First-principles data

Within rigid-ion Morse (force field), a (1 0 0)-oriented surface of ordered Sr$_{0.5}$Ca$_{0.5}$TiO$_{3}$ [I$\bar{4}$2m] (10.8 Å film) is found to have a surface energy of 1.58 J/m².
The Ag$_{Pd}$ defect in C2 Na2 Pd1 [P$\bar{3}$m1] (1 in 6) was studied in rSCAN, where its calculated widest gap near the Fermi level equals 0.891 eV and its calculated gap between filled and empty levels equals 0.000 eV. As measured, undoped C2 Na2 Pd1 (P-3m1) has a smallest direct gap of 2.09 eV (powder, diffuse reflectance).
A (0 1 0)-oriented surface of ordered Hf$_{0.5}$ZrTi$_{0.5}$N [Amm2] (15.4 Å film) was studied in DFT (PBE), where its mean distance to the nearest neighbour equals 2.178 Å, its distance between the film's outermost nuclei equals 14.35 Å and its shortest distance between two atoms equals 2.110 Å.
A (1 0 0)-oriented surface of orthorhombic Ag$_{3}$Sn (12.2 Å film) was studied in r2SCAN+rVV10 (remark: doubtful: it includes the strain energy of another functional's geometry), where its surface energy equals 0.95 J/m².
Within DFT (PBEsol), ScVGe2Si2 [Amm2] is found to have a lattice constant a of 3.637 Å, a lattice constant b of 3.616 Å, a lattice constant c of 13.91 Å, a density of 5.396 g/cm³, a mean distance to the nearest neighbour of 2.552 Å and a shortest distance between two atoms of 2.451 Å.
ordered Hf$_{0.8}$Ti$_{0.2}$N [R$\bar{3}$m] was studied in PET-OMat-S (machine-learned potential), where its shear modulus (Hill average) equals 143.8 GPa, its Young's modulus (Hill average) equals 362.1 GPa, its elastic constant C11 equals 428.1 GPa, its elastic constant C12 equals 145.8 GPa, its elastic constant C13 equals 173.1 GPa and its elastic constant C33 equals 410.1 GPa.
A (0 0 1)-oriented surface of rock-salt titanium(III) nitride (10.5 Å film) was studied in WC, where its work function equals 2.76 eV. Experimentally, TiN (Fm-3m) has a work function of 3.74 eV (approximate value).
The neutral Nb$_{Ti}$ defect in Al6 Nb1 Ti1 [Cmmm] (48-atom cell, from the pure elements) was studied in r2SCAN meta-GGA, where its formation energy equals -0.19 eV.